Computed values

[PBEsol+SOC] La2FeSn (R3m) (remark: not the ground state): total magnetic moment per atom = 0.36 Bohr magnetons per atom
[r²SCAN] Sc3CoNiPt (I4/mmm): total magnetic moment per atom = 0.15 Bohr magnetons per atom
[PBEsol+U] PrMn2Ge2 (I4/mmm): total magnetic moment per atom = 1.19 Bohr magnetons per atom; vs lab value: saturation moment per atom = 1.18 μB (single crystal, 0 K, magnetization)
[r²SCAN] orthorhombic Mg4 Mn1 Se2 Te3 (Imm2), lattice parameters set to Cd4MnSe2Te3 values: total magnetic moment per atom = 0.50 Bohr magnetons per atom
[HSE] trigonal F6 Li1 Ru1 (P312), (0001) in-plane biaxial strain of +2.4%, no out-of-plane cell relaxation: total magnetic moment per atom = 0.38 Bohr magnetons per atom
[GGA-PBEsol] Eu2Fe4AsP3 (Amm2), on the lattice of Eu2Pd4AsP3: total magnetic moment per atom = 1.38 Bohr magnetons per atom
[HSE] Heusler Co2FeSn (Fm-3m): total magnetic moment per atom = 1.50 Bohr magnetons per atom; vs lab value: Co2FeSn (Fm-3m): saturation moment per atom = 1.295 μB (film, 5 K, magnetometry)
[rVV10] 1T-vanadium disulfide, ε_[11-20] = +2.4%, uniaxial: total magnetic moment per atom = 0.23 Bohr magnetons per atom
[revTPSS] tetragonal Al2 Cu1 Mn1 (P4/mmm): total magnetic moment per atom = 0.54 Bohr magnetons per atom
[SCAN+rVV10] tetragonal Fe5 Ni1 (P4/mmm), [001] axis strained by +3%, remaining dimensions unchanged (remark: not the ground state): total magnetic moment per atom = 2.43 Bohr magnetons per atom
[rMS-RPBEl] HgMnPd (P4/nmm) (remark: not the ground state): total magnetic moment per atom = 1.15 Bohr magnetons per atom
[MGGAC] Fe3CoPt2 (P4/mmm): total magnetic moment per atom = 1.98 Bohr magnetons per atom